Calculations on orthorhombic As4 Cd5 K2 P2 Zn3 [Fmm2] with DFT (r2SCAN) yield a calculated direct band gap of 0.590 eV.
With DFT (PBEsol), we obtain for tetragonal Fe1 Hf2 Mg1 [P4/mmm] (remark: doubtful) an average electron speed at the Fermi level of 2.706 10⁵ m/s.
With WC, we obtain for tetragonal Zn1 Zr5 [P4/mmm] an electronic density of states near the Fermi level (within about 0.2 eV) of 1.204 states/eV per atom.
With PET-OMat-S+D3(BJ) (machine-learned potential), we obtain for triclinic Bi4 S4 Si3 Sn1 [P1] (remark: without LO-TO splitting) a highest phonon wavenumber at q = 0 (without LO–TO splitting) of 481 cm-1.
Calculations on monoclinic Hf1 K2 Li2 S4 [C2/m] (shear strain of +3.38% between the [010] and [001] directions) with DFT (PBEsol) yield an energy relative to the unstrained structure of 1.145 meV atom⁻¹ and a τ of 0.519 GPa.
With RS-DDH, we obtain for triclinic Al1 C4 Cs2 Ga1 O12 [P-1] (under uniaxial strain of -1% in the [100] direction) a threshold energy for strong absorption (10 per micrometer) of 8.924 eV, a R(589 nm) of 4.689 %, a refractive index at 589 nm of 1.553, an imaginary part of the refractive index at 589 nm of 0.000, a refractive index at 193 nm of 1.657 and an imaginary part of the refractive index at 193 nm of 0.000.
With MACE-MPA-0 (machine-learned potential), we obtain for orthorhombic Au1 In1 [Pnma] (under uniaxial strain of +1.2% in the [100] direction) a cell volume per atom of 22.2 A^3/atom.
Calculations on orthorhombic Bi2S3 (ε_biax = +1.5% in the (100) plane) with r2SCAN+D3(BJ) yield a calculated band gap Eg of 1.64 eV. As measured, unstrained Bi2S3 (orthorhombic, Pnma) has a band gap of 1.3 eV.
Calculations on monoclinic Br1 Cl1 I4 Zr2 [Pm] with SCAN (remark: doubtful: it includes the strain energy of another functional's geometry) yield a formation energy of -1.48 eV/atom.
With DFT (PBEsol), we obtain for tetragonal Cr1 Cu1 Ga2 Ir2 Ti2 [P-4m2] (+1.5% [100] uniaxial strain, lateral dimensions fixed) an electronic density of states near the Fermi level (within about 0.2 eV) of 0.533 states/eV per atom, a spin polarization near the Fermi level of -42.16 %, a largest on-site spin moment of 1.364 μ_B, an energy relative to the unstrained structure of 2.902 meV atom⁻¹ and a σ (uniaxial, tension positive) of 4.787 GPa.
With hybrid DFT (HSE06), we obtain for trigonal S3 Si2 [P-31m] an electronic density of states near the Fermi level (within about 0.2 eV) of 0.267 states/eV per atom.
With DFT (r2SCAN), we obtain for Ag9Cu [P4/m] (+3% biaxial strain in the (100) plane) a lattice parameter c of 4.164 angstrom, a volumetric mass density of 10.11 g/cc, a mean nearest-neighbor separation of 2.798 angstrom, a shortest Ag nearest-neighbour distance of 2.773 angstrom, a maximum first-shell Ag–neighbour separation r_max of 3.011 angstrom and a relative change in the (100) interplanar spacing of -4.417 %.
With PET-OMat-S (machine-learned potential), we obtain for trigonal Al5 As1 Ga1 P5 [P3m1] a cell volume per atom of 21.3 A^3/atom.
Calculations on orthorhombic Cl1 Se1 Y1 [Pmmn] with HSE06+BSE yield an EB of the lowest-lying direct exciton of 0.493 eV and a BSE refractive index at 589 nm of 2.444.
Calculations on tetragonal Cr1 Rh4 [I4/m] with BLYP (remark: doubtful: it includes the strain energy of another functional's geometry) yield a formation energy of -0.04 eV/atom.
With DFT (PBEsol), we obtain for trigonal Cu1 O6 Sr1 Te1 [P-31c] (ε_biax = +0.8% in the (0001) plane) a cell volume per atom of 13.6 A^3/atom.